Simulation summary

1. cubic double perovskite Ba2MgWO6: AM05 (remark: without LO-TO splitting) maximum zone-center phonon frequency (no LO-TO splitting) 805 cm-1; vs experiment: highest zone-centre phonon = 817 cm⁻¹ (ordered perovskite, nu1 mode of WO6 octahedron, Raman)
2. 1T-PtS2: LAK (remark: without LO-TO splitting) maximum zone-center phonon frequency (no LO-TO splitting) 330 cm-1; vs experiment: PtS2 (P-3m1): highest zone-centre phonon = 343 cm⁻¹ (film, Raman)
3. C [Fd-3m]: vdW-DF-cx (remark: without LO-TO splitting) maximum zone-center phonon frequency (no LO-TO splitting) 1299 cm-1; vs experiment: highest zone-centre phonon = 1332 cm⁻¹ (diamond, single crystal, Raman)
4. WOCl4 [No. 79]: optB88-vdW (remark: without LO-TO splitting) maximum zone-center phonon frequency (no LO-TO splitting) 770 cm-1
5. cubic LiI: PET-OMAD, harmonic, on a structure that the potential relaxed and DFT didn't (remark: without LO-TO splitting) maximum zone-center phonon frequency (no LO-TO splitting) 156 cm-1; vs experiment: LiI (Fm-3m): highest zone-centre phonon = 144 cm⁻¹ (film, far-infrared transmission)
6. LiTi2O4 spinel: LAK (remark: without LO-TO splitting) maximum zone-center phonon frequency (no LO-TO splitting) 642 cm-1; vs experiment: LiTi2O4 (Fd-3m): highest zone-centre phonon = 625.4 cm⁻¹ (film, 294 K, polarised Raman scattering)
7. rock-salt PbSe [Fm-3m]: DFT (PBE) (remark: without LO-TO splitting) maximum zone-center phonon frequency (no LO-TO splitting) 31 cm-1; vs experiment: zone-centre TO phonon = 44 cm⁻¹ (NaCl type, 77 K)
8. chalcopyrite CuFeS2: B3LYP (remark: without LO-TO splitting) maximum zone-center phonon frequency (no LO-TO splitting) 339 cm-1
9. scheelite-type BaWO4: PBE0 (remark: without LO-TO splitting) maximum zone-center phonon frequency (no LO-TO splitting) 959 cm-1; vs experiment: highest zone-centre phonon = 924 cm⁻¹ (scheelite, tetragonal, powder, Raman)
10. alpha-KHF2: HSE06+D3 (remark: without LO-TO splitting) maximum zone-center phonon frequency (no LO-TO splitting) 1418 cm-1; vs experiment: highest zone-centre phonon = 1450 cm⁻¹ (infrared absorption between 90 and 293 K)
11. α-Cr2O3: rev-vdW-DF2 (remark: without LO-TO splitting) maximum zone-center phonon frequency (no LO-TO splitting) 632 cm-1
12. TmPO4 [No. 141]: SCAN (remark: without LO-TO splitting) maximum zone-center phonon frequency (no LO-TO splitting) 1073 cm-1; vs experiment: highest zone-centre phonon = 1061 cm⁻¹ (295 K, micro-Raman)
13. AlSb: BLYP (remark: without LO-TO splitting) maximum zone-center phonon frequency (no LO-TO splitting) 290 cm-1; vs experiment: highest zone-centre phonon = 319 cm⁻¹ (infrared reststrahlen reflectivity)
14. KLuW2O8 [C2/c]: r2SCAN+D4 (remark: without LO-TO splitting) maximum zone-center phonon frequency (no LO-TO splitting) 944 cm-1
15. chalcopyrite AgGaTe2: PBE0 (remark: without LO-TO splitting) maximum zone-center phonon frequency (no LO-TO splitting) 205 cm-1
16. ZnWO4 [No. 13]: LAK (remark: without LO-TO splitting) maximum zone-center phonon frequency (no LO-TO splitting) 905 cm-1; vs experiment: highest zone-centre phonon = 906.9 cm⁻¹ (wolframite, 298 K, highest Raman-active mode, Ag; infrared modes not listed, Raman spectroscopy)